| Formula | Space group | Case | experiment | Theory | Remark | Result |
|---|---|---|---|---|---|---|
| Al3PAs2 | No. 119 | - | - | PET-MAD-S 1.6 (machine-learned potential) | - | stiffness matrix element C44 55.10 GPa; Voigt-Reuss-Hill Poisson ratio ν_VRH 0.252; theoretical Vickers hardness (Hv, empirical model) 6.377 GPa; polycrystalline longitudinal sound velocity 6.231 km/s; shear sound speed (polycrystalline) 3.590 km/s; ΘD (elastic) 422.9 K |
| Rb2PbCdBr6 | P4/mmm | - | - | PET-MAD-S 1.6 (machine-learned potential) | - | stiffness matrix element C44 5.25 GPa |
| In2TeSe | R3m | - | - | PET-OMAD-S+D3(BJ) (machine-learned potential) | - | stiffness matrix element C44 12.39 GPa |
| Ge | I4/mmm | - | Ge (3-layer polytype, Fd-3m): Debye temperature = 360 K (calorimetric, fitted where Cm = half of 3R); Ge (Fd-3m): Poisson's ratio = 0.28, longitudinal speed of sound = 5400 m/s (low frequency), transverse speed of sound = 3.26 km/s; Ge (diamond, Fd-3m): Knoop hardness = 800 kgf/mm² (298 K) | GFN1-xTB (tight binding) | - | stiffness matrix element C44 28.90 GPa; Voigt-Reuss-Hill Poisson ratio ν_VRH 0.320; theoretical Vickers hardness (Hv, empirical model) 4.035 GPa; polycrystalline longitudinal sound velocity 4.619 km/s; shear sound speed (polycrystalline) 2.377 km/s; ΘD (elastic) 269.3 K |
| InBNSb | No. 156 | - | - | MACE-MPA-0 (machine-learned potential) | - | stiffness matrix element C44 9.40 GPa; Voigt-Reuss-Hill Poisson ratio ν_VRH 0.353; polycrystalline longitudinal sound velocity 3.448 km/s; shear sound speed (polycrystalline) 1.643 km/s; ΘD (elastic) 207.8 K |
| Na6SbBi | No. 187 | - | - | PBE | doubtful | stiffness matrix element C44 7.56 GPa; Voigt-Reuss-Hill Poisson ratio ν_VRH 0.245; polycrystalline longitudinal sound velocity 3.155 km/s; shear sound speed (polycrystalline) 1.834 km/s; ΘD (elastic) 193.3 K |
| Ni9Fe2Mn | No. 123 | - | - | PET-OMat-S (machine-learned potential) | - | stiffness matrix element C44 134.0 GPa |
| purple plague (AuAl2) | - | - | Debye temperature = 297 K (CaF2 type, calorimetric, from 1.4-4.2 K heat capacity, low-temperature calorimetry) | PBEsol | - | stiffness matrix element C44 52.53 GPa; Voigt-Reuss-Hill Poisson ratio ν_VRH 0.339; polycrystalline longitudinal sound velocity 4.714 km/s; shear sound speed (polycrystalline) 2.326 km/s; ΘD (elastic) 296.1 K |
| NbC | Fm-3m | on the lattice of HfC | unstrained NbC (Fm-3m): Debye temperature = 742 K (from elastic constants, per gram-atom of alloy); unstrained NbC (fcc, Fm-3m): Poisson's ratio = 0.21; unstrained NbC (rock salt, Fm-3m): C44 = 150 GPa (single crystal) | PBE | - | stiffness matrix element C44 150.5 GPa; Voigt-Reuss-Hill Poisson ratio ν_VRH 0.185; polycrystalline longitudinal sound velocity 7.642 km/s; shear sound speed (polycrystalline) 4.751 km/s; ΘD (elastic) 672.1 K |
| wurtzite magnesium oxide | - | - | MgO (Fm-3m): longitudinal speed of sound = 9.71 km/s (298 K), Debye temperature = 945 K (300 K, from elastic constants); MgO (cubic, Fm-3m): Poisson's ratio = 0.18; MgO (periclase, Fm-3m): transverse speed of sound = 5.997 km/s (polycrystal, 298 K, ultrasonic interferometry) | rigid-ion Morse (force field) | - | stiffness matrix element C44 40.75 GPa; Voigt-Reuss-Hill Poisson ratio ν_VRH 0.387; polycrystalline longitudinal sound velocity 7.415 km/s; shear sound speed (polycrystalline) 3.178 km/s; ΘD (elastic) 466.3 K |
| molybdenum | - | - | C44 = 110 GPa (bcc, single crystal, 298 K), Poisson's ratio = 0.31 (293 K), longitudinal speed of sound = 6.3 km/s, transverse speed of sound = 3.35 km/s (polycrystal, 295 K), Debye temperature = 460 K (bcc) | PBEsol | - | stiffness matrix element C44 107.8 GPa; Voigt-Reuss-Hill Poisson ratio ν_VRH 0.303; polycrystalline longitudinal sound velocity 6.539 km/s; shear sound speed (polycrystalline) 3.476 km/s; ΘD (elastic) 465.4 K |
| MnCdSeTe | No. 156 | - | - | MACE-MPA-0 (machine-learned potential) | - | stiffness matrix element C44 10.80 GPa; Voigt-Reuss-Hill Poisson ratio ν_VRH 0.347; polycrystalline longitudinal sound velocity 3.318 km/s; shear sound speed (polycrystalline) 1.607 km/s; ΘD (elastic) 170.1 K |
| IrY | No. 221 | cell parameters taken from LuIr | - | PBEsol | - | stiffness matrix element C44 76.05 GPa |
| zinc-blende tantalum carbide | - | - | TaC (Fm-3m): Poisson's ratio = 0.24 (298 K), Debye temperature = 573 K (from elastic constants, per gram-atom of alloy) | optB86b-vdW | - | stiffness matrix element C44 84.47 GPa; Voigt-Reuss-Hill Poisson ratio ν_VRH 0.345; polycrystalline longitudinal sound velocity 5.427 km/s; shear sound speed (polycrystalline) 2.641 km/s; ΘD (elastic) 366.7 K |
| GaMn6Ge | No. 123 | - | - | PET-OMat-S (machine-learned potential) | - | stiffness matrix element C44 121.3 GPa; Voigt-Reuss-Hill Poisson ratio ν_VRH 0.314; polycrystalline longitudinal sound velocity 5.270 km/s; shear sound speed (polycrystalline) 2.745 km/s; ΘD (elastic) 397.5 K |
| CrWV2N2 | No. 99 | - | - | PET-OMat-S (machine-learned potential) | - | stiffness matrix element C44 101.8 GPa; Voigt-Reuss-Hill Poisson ratio ν_VRH 0.300; polycrystalline longitudinal sound velocity 6.861 km/s; shear sound speed (polycrystalline) 3.669 km/s; ΘD (elastic) 556.6 K |
| ZnIn2SiO6 | R-3 | - | - | SevenNet-l3i5 (machine-learned potential) | - | stiffness matrix element C44 52.38 GPa; Voigt-Reuss-Hill Poisson ratio ν_VRH 0.303; polycrystalline longitudinal sound velocity 5.959 km/s; shear sound speed (polycrystalline) 3.167 km/s; ΘD (elastic) 476.1 K |
| Mo3Hf3C2N4 | No. 156 | - | - | PET-MAD-S 1.6 (machine-learned potential) | - | stiffness matrix element C44 182.0 GPa; Voigt-Reuss-Hill Poisson ratio ν_VRH 0.246; polycrystalline longitudinal sound velocity 6.556 km/s; shear sound speed (polycrystalline) 3.803 km/s; ΘD (elastic) 561.0 K |
| AlOs3YSi | No. 194 | - | - | MACE-MPA-0 (machine-learned potential) | - | stiffness matrix element C44 78.24 GPa |
| wurtzite indium arsenide | No. 186 | - | InAs (F-43m): Poisson's ratio = 0.3, longitudinal speed of sound = 4.28 km/s, transverse speed of sound = 2.35 km/s, Debye temperature = 248 K; InAs (sphalerite, F-43m): Vickers hardness = 3.3 GPa | PET-MAD-S 1.6 (machine-learned potential) | - | stiffness matrix element C44 22.56 GPa; Voigt-Reuss-Hill Poisson ratio ν_VRH 0.294; theoretical Vickers hardness (Hv, empirical model) 4.053 GPa; polycrystalline longitudinal sound velocity 4.076 km/s; shear sound speed (polycrystalline) 2.200 km/s; ΘD (elastic) 239.6 K |
| Sr2RuSnO6 | P4/mmm | - | - | MACE-MPA-0 (machine-learned potential) | - | stiffness matrix element C44 69.05 GPa |
| ZnScSi | No. 187 | - | - | PET-OMat-S (machine-learned potential) | - | stiffness matrix element C44 69.95 GPa; ω_max(Γ) of the simulation cell 360.2 cm-1; Voigt-Reuss-Hill Poisson ratio ν_VRH 0.252; polycrystalline longitudinal sound velocity 5.470 km/s; shear sound speed (polycrystalline) 3.149 km/s; ΘD (elastic) 405.3 K |
| Ta2ZrSi3 | No. 164 | - | - | MACE-MPA-0 (machine-learned potential) | - | stiffness matrix element C44 145.1 GPa |
| fcc Ir | Fm-3m | - | C44 = 256 GPa (single crystal, 300 K), Poisson's ratio = 0.26 (fcc, 298 K, annealed), longitudinal speed of sound = 5285 m/s (polycrystal, 293 K), transverse speed of sound = 3050 m/s, or 3.05 km/s (fcc), Debye temperature = 420 K (calorimetric, limit T to 0 K) | PBEsol | - | stiffness matrix element C44 285.6 GPa; Voigt-Reuss-Hill Poisson ratio ν_VRH 0.243; polycrystalline longitudinal sound velocity 5.619 km/s; shear sound speed (polycrystalline) 3.275 km/s; ΘD (elastic) 448.0 K |
| Re3TaS4Te4 | No. 160 | - | - | PET-MAD-S 1.6 (machine-learned potential) | - | stiffness matrix element C44 23.10 GPa; Voigt-Reuss-Hill Poisson ratio ν_VRH 0.313; polycrystalline longitudinal sound velocity 3.472 km/s; shear sound speed (polycrystalline) 1.813 km/s; ΘD (elastic) 215.4 K |
| AlLaCaO4 | No. 107 | - | - | SevenNet-0 (machine-learned potential) | - | stiffness matrix element C44 87.79 GPa; Voigt-Reuss-Hill Poisson ratio ν_VRH 0.278; polycrystalline longitudinal sound velocity 6.901 km/s; shear sound speed (polycrystalline) 3.827 km/s; ΘD (elastic) 549.6 K |
| NiPtPd3Si5 | No. 99 | - | - | PET-OMat-S (machine-learned potential) | - | stiffness matrix element C44 11.93 GPa; Voigt-Reuss-Hill Poisson ratio ν_VRH 0.469; polycrystalline longitudinal sound velocity 4.601 km/s; shear sound speed (polycrystalline) 1.111 km/s; ΘD (elastic) 157.6 K |
| GeBiSb3Te7 | No. 156 | - | - | LDA | - | stiffness matrix element C44 40.12 GPa; Voigt-Reuss-Hill Poisson ratio ν_VRH 0.227 |
| ZnMgSe2 | No. 123 | - | - | PBEsol | - | stiffness matrix element C44 39.12 GPa; Voigt-Reuss-Hill Poisson ratio ν_VRH 0.242; polycrystalline longitudinal sound velocity 5.024 km/s; shear sound speed (polycrystalline) 2.929 km/s; ΘD (elastic) 357.3 K |
| ScSbSe2Te | No. 160 | - | - | SevenNet-l3i5+D3(BJ) (machine-learned potential) | - | stiffness matrix element C44 17.42 GPa |
| NbTi5N6 | No. 164 | - | - | SevenNet-0 (machine-learned potential) | - | stiffness matrix element C44 183.6 GPa; Voigt-Reuss-Hill Poisson ratio ν_VRH 0.309; polycrystalline longitudinal sound velocity 8.715 km/s; shear sound speed (polycrystalline) 4.585 km/s; ΘD (elastic) 711.8 K |
| TiTaN2 | No. 174 | - | - | PET-OMAD-S (machine-learned potential) | - | stiffness matrix element C44 164.5 GPa; Voigt-Reuss-Hill Poisson ratio ν_VRH 0.264; polycrystalline longitudinal sound velocity 6.922 km/s; shear sound speed (polycrystalline) 3.920 km/s; ΘD (elastic) 586.9 K |